We ran GW (G0W0@PBE) on Li₂O (space group Fm3̄m) (ε_biax = +3.6% in the (110) plane, all other strains zero) and found that its calculated smallest direct gap is 7.192 eV.
When NaCl-type SrS (3 GPa) is calculated with r²SCAN, the volume is 26.3 Å³/atom. When SrS (Fm-3m) at ambient pressure is measured, the volume is 27.14 Å³/atom (diffraction).
We ran GFN1-xTB (tight binding) on Sn₃SiGe₄ (space group Cm) ((001)-plane biaxial strain: +1%) and found that its energy relative to the unstrained cell is 1.407 meV/atom and its mean in-plane stress, positive in tension is 0.827 GPa.
We ran PBE+D3(BJ) on CsRbFCl (space group P4/mmm) (remark: doubtful: it includes the strain energy of another functional's geometry) and found that its formation energy is -2.33 eV/atom.
We ran PBE on OsRuB4 (space group Pmm2) (+1% biaxial strain in the (001) plane) and found that its density of states within about 0.2 eV of the Fermi level is 0.214 states/eV per atom.
We ran LDA on GeTe (space group P6₃mc) and found that its calculated band gap is 0.17 eV. As measured, GeTe (R3m) has an optical gap of 0.5 eV.
We ran PBE on rock-salt GeS (2 GPa) and found that its volume is 19.5 Å³/atom. In the lab, GeS (Pnma) at ambient pressure shows a volume of 20.48 Å³/atom (diffraction).
We ran PBE on NiCoAl₂ (space group P4/mmm) (in the RuCoAl₂ lattice) and found that its density of states within about 0.2 eV of the Fermi level is 0.467 states/eV per atom, its mean Fermi velocity is 4.969 10⁵ m/s, its spin polarisation near the Fermi level is 17.26 % and its largest spin moment on one atom is 0.603 μB.